Q: What does DFT-PBEsol give for the (100) surface of InCuF4 (C2/m) (6.9 Å thick)?
A: The average nearest-neighbor distance is 2.010 angstrom, the vertical distance between the film's topmost and bottommost nuclei is 6.137 angstrom and the smallest interatomic separation is 1.849 angstrom.

Q: What does MACE-MPA-0 (machine-learned potential) give for Ba8Bi2AsP (Amm2) (remark: doubtful: the cell and its end members may not have kept one structure)?
A: The mixing enthalpy with respect to Cmcm Ba4BiAs and Cmcm Ba4BiP is -0.804 meV/atom.

Task: estimate the PBE+U result for the (010) surface of titanium orthosilicate (Cmmm) (15.6 Å thick) (remark: doubtful: it includes the strain energy of another functional's geometry).
Answer: surface energy 1.18 J/m2

In experiments on bulk InGaZnO4 (R-3m), the band gap is 3.5 eV (single crystal).
Task: estimate the DFT-PBE result for the (11-20) surface of indium gallium zinc oxide (R3m) (6.6 Å thick).
Answer: computed direct gap E_g,dir 1.906 eV

Q: What does DFT-PBEsol give for the O_P defect in o-zirconium ruthenium phosphide (with 25% oxygen)?
A: The unit-cell parameter a is 6.498 angstrom, the b lattice parameter is 3.778 angstrom, the unit-cell edge length c is 7.211 angstrom, the average distance from the dopant site to its 9 nearest neighbors is 2.627 angstrom and the relative variation of the volume per atom is -1.453 %.

Q: What does HSE06@PBE give for the (010) surface of SnSi2Ge3 (Imm2) (18.4 Å slab, dangling bonds saturated with H)?
A: The electron affinity (EA) is 3.51 eV.

Q: What does HSE06@PBE give for a two-dimensional crystal of PbGe3SSe2Te (remark: doubtful)?
A: The ionization potential is 4.56 eV.

As measured, Na3PS4 (P-421c) has a volume of 21.44 Å³/atom (300 K, diffraction).
Q: What does PBE+D3 give for tetragonal Na3PS4 (P-421c)?
A: The volume is 21.0 A^3/atom.

Q: What does DFT (r2SCAN) give for the neutral Se_i defect in ordered GeS0.25Se0.25Te0.5 (Pm) (biaxially strained by -1.5% in the (010) plane (ordered-cell indices), supercell of 32 atoms)?
A: The computed highest occupied to lowest unoccupied eigenvalue gap is 0.095 eV.

Task: estimate the DFT (r2SCAN) result for the Se_N defect (next to 2 Nb and 4 Ti) in NbTi5C3N3 (Cm) (with 11.1% selenium).
Answer: unit-cell parameter a 10.28 angstrom, b lattice parameter 3.092 angstrom, unit-cell edge length c 8.775 angstrom, average distance from the dopant site to its 6 nearest neighbors 2.425 angstrom and relative variation of the volume per atom 4.467 %

Q: What does DFT-PBE give for the C_N defect (site 3 of 3) in BaSi6N8 (Imm2) (1 out of 16)?
A: The total magnetic moment per cell is 1 μ_B and the max. atomic spin moment m_s is 0.213 μ_B.

Q: What does DFT (r2SCAN) give for ordered Cd0.8Hg0.2S (R3m)?
A: The hole conductivity effective mass (directional harmonic mean) is 0.312 m₀.

Task: estimate the PBE+D3(BJ) result for MoNbSe4 (Cm).
Answer: avg. interlayer spacing 6.156 angstrom

Task: estimate the DFT (r2SCAN) result for a (001) film of AuSn4 (about 10 Å thick, with Sb for the outermost Sn).
Answer: electronic density of states near the Fermi level (within about 0.2 eV) 0.357 states/eV per atom

Q: What does MACE-MPA-0 (machine-learned potential) give for the (100) surface of FeB-type hafnium monosilicide (17.2 Å thick)?
A: The surface energy is 2.28 J/m2.

Q: What does DFT-PBEsol give for the (11-20) surface of CdSnPAs (R3m) (4.2 Å film)?
A: The computed bandgap is 1.22 eV.

Q: What does PBE+D3(BJ) give for the (001) surface of ordered Sn0.25Ge0.75 (C2/m) (21.5 Å slab, dangling bonds saturated with H) (remark: doubtful)?
A: The electronic density of states near the Fermi level (within about 0.2 eV) is 0.039 states/eV per atom.

Task: estimate the DFT-PBEsol result for the N_O defect (site 4 of 6) in YLa3O6 (P3m1) (1 out of 18).
Answer: unit-cell parameter a 3.859 angstrom, unit-cell edge length c 11.96 angstrom, average distance from the dopant site to its 4 nearest neighbors 2.348 angstrom and relative variation of the volume per atom 0.620 %

Task: estimate the DFT (LDA) result for Ag (Fm-3m) (remark: doubtful).
Answer: electronic density of states near the Fermi level (within about 0.2 eV) 0.257 states/eV per atom

Q: What does DFT-PBE give for the (110) surface of Heusler SnFe2Ti (8.4 Å thick) (remark: doubtful)?
A: The electronic density of states near the Fermi level (within about 0.2 eV) is 1.167 states/eV per atom.

Task: estimate the DFT-PBEsol result for the (110) surface of InSc2Y2N5 (I4mm) (4.7 Å thick).
Answer: surface energy 1.01 J/m2

Task: estimate the revPBE result for the (110) surface of CsCl-type PdLi (Pm-3m) (6.2 Å thick).
Answer: vacuum work function 3.84 eV

Task: estimate the HSEsol result for As4P3I3 (Cm) (remark: doubtful: the gap is so narrow that the bands may be crossed or inverted).
Answer: computed bandgap 0.14 eV

Q: What does MACE-MPA-0 (machine-learned potential) give for NbYLa2O7 (Ama2)?
A: The enthalpy of formation is -3.45 eV atom⁻¹.